orthorhombic iron diselenide, -1.2% axial strain in the [010] direction by PBEsol (remark: doubtful) → calculated lowest direct band-gap energy E_dir 0.940 eV
Ir2 Mg1 O4 (Fd-3m) by HSE06@PBE → calculated lowest direct band-gap energy E_dir 2.697 eV
PbSiP2 (R3m) by PBE+rVV10L (remark: doubtful: the gap is so narrow that the bands may be crossed or inverted) → calculated lowest direct band-gap energy E_dir 0.763 eV
Li3SbS4 (P-43m) by GW (G₀W₀@PBE) → calculated lowest direct band-gap energy E_dir 4.940 eV
AgNbO3 (silver niobium oxide) (Cmcm) by LDA → calculated lowest direct band-gap energy E_dir 0.861 eV [experimental value: AgNbO3 (Pbcm): band gap = 2.8 eV (polycrystal, UV-vis absorption)]
Mg3CdZn4O8 (Pm), -1.5% biaxial strain in the (001) plane by PBE → calculated lowest direct band-gap energy E_dir 1.246 eV
Lu1 O7 Si2 Y1 (C2) by HSE06@PBE → calculated lowest direct band-gap energy E_dir 6.686 eV
Al2 N1 P1 (P3m1), +2.4% biaxial strain parallel to (0001), zero out-of-plane strain by HSE06 → calculated lowest direct band-gap energy E_dir 0.299 eV